DFT results

formula & space group & theory & volume [A^3/atom] & lab value \\
\hline
AgS2 & Pa-3 & r2SCAN+rVV10 & 19.5 & - \\
TaMo2B2 & P4/mbm & DFT (r2SCAN) & 11.8 & - \\
GaSiO3 & I41/a & DFT (r2SCAN) & 15.7 & - \\
In2Te5 & C2/c & HSE06+D3 & 32.1 & volume 35.19 Å³/atom (diffraction) \\